| crystal | symmetry | case | experiment | method | remark | result |
|---|---|---|---|---|---|---|
| CdHgS2 | R3m | at 3 GPa | - | HISS | - | lowest zone-center optical phonon frequency (negative if imaginary) 23.04 cm⁻¹ |
| tetragonal Al2AuZr | P4/mmm, No. 123 | - | - | PET-OMAD-S (machine-learned potential) | - | lowest zone-center optical phonon frequency (negative if imaginary) 90.90 cm⁻¹ |
| HfCdNAs | R-3m | - | - | PET-OMat-S (machine-learned potential) | - | lowest zone-center optical phonon frequency (negative if imaginary) 24.72 cm⁻¹ |
| SrIrRhS6 | P312 | - | - | HISS | doubtful: it relaxed to a cell whose proportions differ from the given one's by over 8% | lowest zone-center optical phonon frequency (negative if imaginary) -373.0 cm⁻¹ |
| tetragonal V3HfP2 | I4mm, No. 107 | ε_biax = +0.75% in the (110) plane | - | DFT (PBEsol) | - | lowest zone-center optical phonon frequency (negative if imaginary) 121.8 cm⁻¹ |
| tetragonal CdAgNaGeSe4 | I-4, No. 82 | uniaxially strained by +1% along [100] | - | r2SCAN meta-GGA | - | lowest zone-center optical phonon frequency (negative if imaginary) 28.70 cm⁻¹ |
| Ti4Si3Ge | C2/m | - | - | DFT (PBEsol) | - | lowest zone-center optical phonon frequency (negative if imaginary) 90.53 cm⁻¹ |
| rhombohedral WCl6 | R-3, No. 148 | P = 8 GPa | - | HSE06+D3 | - | lowest zone-center optical phonon frequency (negative if imaginary) 115.3 cm⁻¹ |
| tetragonal ZnYMgCa | P4mm, No. 99 | - | - | DFT (PBEsol) | - | lowest zone-center optical phonon frequency (negative if imaginary) 116.0 cm⁻¹; phonon-limited basal-plane resistivity at 300 K 45.56 μΩ cm; phonon-limited resistivity along the c axis at 300 K 45.24 μΩ cm; electron-phonon mass enhancement parameter λ 0.397; electronic mean free path at T = 300 K 4.358 nm |
| rhombohedral Pb2AsI | R-3m, No. 166 | - | - | PET-OMAD-S (machine-learned potential) | - | lowest zone-center optical phonon frequency (negative if imaginary) 45.98 cm⁻¹ |
| monoclinic Ga2K2GeO6 | C2/m, No. 12 | P = 9 GPa | - | DFT (PBEsol) | - | lowest zone-center optical phonon frequency (negative if imaginary) 122.5 cm⁻¹ |
| stannite-type CuMn2InSe4 | I-42m | - | - | HSE06 hybrid DFT | - | lowest zone-center optical phonon frequency (negative if imaginary) 59.74 cm⁻¹ |
| orthorhombic Sr3BaS4 | Cmmm, No. 65 | - | - | DFT (PBEsol) | - | lowest zone-center optical phonon frequency (negative if imaginary) 76.49 cm⁻¹; mean electronic dielectric constant ε∞ 4.907; mean κ_lat (T = 300 K) 6.065 W/mK; direction-averaged lattice contribution to the thermal conductivity at 300 K with every element isotopically pure 6.099 W/mK; n_avg (long-wavelength limit, mean over directions) 2.215 |
| rhombohedral Cu3Te2 | R32, No. 155 | - | - | PET-OMat-S (machine-learned potential) | - | lowest zone-center optical phonon frequency (negative if imaginary) 60.95 cm⁻¹ |
| trigonal Al2AgAu2La | P-3m1, No. 164 | - | - | SevenNet-l3i5 (machine-learned potential) | - | lowest zone-center optical phonon frequency (negative if imaginary) 57.51 cm⁻¹ |
| monoclinic GaBrI2 | Cm, No. 8 | fixed AlBrI2 cell | - | HSE06+D3 | - | lowest zone-center optical phonon frequency (negative if imaginary) 26.73 cm⁻¹ |
| monoclinic PtHgCl6 | C2/m, No. 12 | uniaxially strained by +3% along [001] | - | r2SCAN+D3(BJ) | - | lowest zone-center optical phonon frequency (negative if imaginary) 46.01 cm⁻¹ |
| 2H-WSe2 | - | - | thermal conductivity = 2.45 W/(m K) (along c, 295 K, time-domain thermoreflectance), thermal conductivity = 40 W/(m K) (in the basal plane, 295 K, time-domain thermoreflectance) | r2SCAN+D3(BJ) | - | lowest zone-center optical phonon frequency (negative if imaginary) 22.44 cm⁻¹; mean κ_lat (T = 300 K) 39.83 W/mK; basal-plane (⊥ c) lattice thermal conductivity at T = 300 K 58.20 W/mK; direction-averaged lattice contribution to the thermal conductivity at 300 K with every element isotopically pure 42.94 W/mK |
| monoclinic CaH4O2Br2 | C2/m, No. 12 | - | - | HSE06 hybrid DFT | - | lowest zone-center optical phonon frequency (negative if imaginary) 35.26 cm⁻¹ |
| V2CN | P-6m2 | - | - | optB88-vdW | - | lowest zone-center optical phonon frequency (negative if imaginary) 284.7 cm⁻¹ |
| trigonal WSnBaO6 | P312, No. 149 | fixed BaPtWO6 cell | - | r2SCAN meta-GGA | - | lowest zone-center optical phonon frequency (negative if imaginary) 81.29 cm⁻¹; mean electronic dielectric constant ε∞ 3.767; n_avg (long-wavelength limit, mean over directions) 1.941; signed birefringence (nε − nω) -0.217 |
| rhombohedral AgGeP | R3m, No. 160 | fixed AgSiP cell | - | DFT (PBEsol) | - | lowest zone-center optical phonon frequency (negative if imaginary) 53.92 cm⁻¹ |
| Cd3Zn2Se3STe | Cm | -1% uniaxial strain along [010] | - | DFT (PBEsol) | - | lowest zone-center optical phonon frequency (negative if imaginary) 30.39 cm⁻¹ |
| trigonal ZrCaTeO6 | P312, No. 149 | - | - | r2SCAN meta-GGA | - | lowest zone-center optical phonon frequency (negative if imaginary) 84.10 cm⁻¹; mean κ_lat (T = 300 K) 5.953 W/mK; basal-plane (⊥ c) lattice thermal conductivity at T = 300 K 7.053 W/mK; direction-averaged lattice contribution to the thermal conductivity at 300 K with every element isotopically pure 6.025 W/mK |